Calculated properties

Compound, Space group, Case, Functional, Remark, Result, expt.
Hf3S3Se2Te, Cm, "sheet, 1 layer", r2SCAN+D3(BJ), -, electron affinity 4.9 eV, -
hexagonal Hf3Pd2Al3, P-62m, -, HSE06, -, computed band gap 0.0 eV, -
trigonal Ga8Se3S5, P3m1, -, HSE06+D3, -, computed widest gap near the Fermi level 2.250 eV; computed gap between filled and empty levels 2.250 eV, -
rhombohedral GeBi2Te4, R-3m, "Re substitutional on Bi, 1 in 8", HSE06, doubtful: it includes the strain energy of another functional's geometry, substitution energy 2.2 eV, -
rhombohedral PbSnO3 (11-20) surface, R-3, 5.5 Å film, HSE12s+SOC, -, computed band gap 3.9 eV, "bulk PbSnO3 (Fd-3m): band gap = 2.8 eV (powder, UV-vis diffuse reflectance)"
hexagonal MoN, P63/mmc, "As substitutional on Mo (site 1 of 2), 1 in 16", r²SCAN, -, substitution energy 3.6 eV, -
Ca2MgAu3Al4, P-4m2, -, v2-sregTM, -, density of states within about 0.4 eV of the Fermi level 0.488 states/eV per atom, -
rhombohedral Cd4ZnSeTe4 (11-20) surface, R3m, 6.7 Å film, r²SCAN, -, surface energy 0.3 J/m2, -
tetragonal Cu2AlFeS4, I-4, -, r²SCAN, -, net magnetic moment 0.6 μB/atom, -
cubic ZrNiCuAl, F-43m, -, r2SCAN+rVV10+SOC, -, density of states within about 0.4 eV of the Fermi level 0.443 states/eV per atom, -
CaAgSb, Pnma, "(010) surface, 4.6 Å film", r²SCAN, doubtful: it includes the strain energy of another functional's geometry, surface energy 0.8 J/m2, -
Hf2PdGe2, P4/mbm, "(100) surface, 13.1 Å film", r2SCAN+SOC, -, surface energy 1.9 J/m2, -
hexagonal Mg3PtGa3Ge2, P-62m, -, r²SCAN, -, density of states within about 0.2 eV of the Fermi level 0.168 states/eV per atom, -
orthorhombic Pb3SeTe2 (010) surface, Pmmn, 12.7 Å film, PBEsol, -, ionization energy 4.5 eV, -
monoclinic MnN4H8Cl2, C2/m, "C substitutional on N, 1 in 12", SCAN+rVV10, doubtful: it includes the strain energy of another functional's geometry, substitution energy 0.8 eV, -
monoclinic Au3O4, P21/c, -, PBEsol, -, density of states within about 0.4 eV of the Fermi level 0.381 states/eV per atom, -
cubic Rb2MgCdF6, Fm-3m, -, HSE06, -, computed widest gap near the Fermi level 7.378 eV; computed gap between filled and empty levels 7.378 eV, -
tetragonal Fe4CoPt3, I4/mmm, -, PET-OMat-S (machine-learned potential), -, formation energy -0.2 eV/atom, -
orthorhombic Ta3Pd, Cmmm, -, LDA, -, computed band gap 0.0 eV, -
tetragonal Ca2MnPd9, P4/mmm, "neutral Pd monovacancy (site 2 of 4), 24-atom cell", r²SCAN, -, density of states within about 0.4 eV of the Fermi level 0.669 states/eV per atom; spin polarisation near the Fermi level -10.69 %; net spin moment of the cell 10.51 μB; largest spin moment on one atom 4.298 μB, -
rhombohedral La5Y3S8, R-3m, "Ba substitutional on La (site 1 of 3), 1 in 10", HSE06, -, substitution energy 0.8 eV, -
monoclinic CaCr2Se4, P2/m, "Ti substitutional on Cr (site 2 of 2), 1 in 8", r²SCAN, -, largest spin moment on one atom 3.089 μB, -
CuSiO3, P21/m, "Sn substituting for Cu, 1 in 6", rev-vdW-DF2, not the ground state, net spin moment of the cell 3 μB; largest spin moment on one atom 0.482 μB, -
tetragonal AgCuSb, P4/nmm, "Pb substitutional on Sb, 1 in 8", r²SCAN, -, lattice constant a 4.238 Å; lattice constant c 6.334 Å; mean distance from the doped site to its 9 nearest neighbours 2.948 Å; change in volume per atom 0.757 %, -